Calculated properties

formula, symmetry, system, theory, volume [Å³ per atom], experiment
Cr2Nb11O8, No. 139, -, DFT-r2SCAN, 13.5, -
Hg2GeBi4, No. 6, -, r²SCAN+rVV10, 31.5, -
TcTe2O6, I4cm, -, DFT-HSE06, 15.0, -
Cu2HgRuSe4, No. 166, -, r²SCAN+rVV10, 21.5, -
Ti3Nb2Mn5, P4/nmm, -, DFT-r2SCAN, 13.7, -
Y2PdO4, No. 61, no spin, DFT-r2SCAN, 13.1, -
TiTcO4, No. 109, -, r²SCAN+U, 10.8, -
Ti3VN4, Cmmm, -, DFT-r2SCAN, 9.4, -
NbRu3SnSb3, R3, -, r²SCAN+rVV10, 18.1, -
Ba4ZrN4, P-1, -, DFT-r2SCAN, 22.6, -
Zn3MoO6, No. 1, -, DFT-r2SCAN, 11.7, -
AuSnO3, No. 65, -, DFT-r2SCAN, 13.2, -
Co2VGe, No. 225, -, DFT-r2SCAN, 11.7, -
Y4InN5, No. 12, -, DFT-r2SCAN, 14.3, -
Zr3Pd4As4, Pm, -, DFT-r2SCAN, 18.2, -
copper monoselenide, No. 216, -, r²SCAN+rVV10, 19.9, CuSe (P63/mmc): volume = 19.31 Å³/atom (diffraction)
Sc4GeS3, I4/mmm, -, DFT-r2SCAN, 18.6, -
yttrium tetraboride, No. 127, -, DFT-r2SCAN, 10.1, volume = 10.16 Å³/atom (diffraction)
RbSn2P2, No. 166, -, rev-vdW-DF2, 27.5, -
YFeScCrN4, No. 12, -, DFT-r2SCAN, 10.8, -
AuSb4P5, P-1, -, r²SCAN+rVV10, 24.3, -
Cu3NiO6, No. 148, -, r²SCAN+U, 9.7, -
Li2AgSiO4, No. 84, -, DFT-r2SCAN, 10.9, -
Ba3LaGaIr2O12, No. 160, -, DFT-r2SCAN, 13.0, -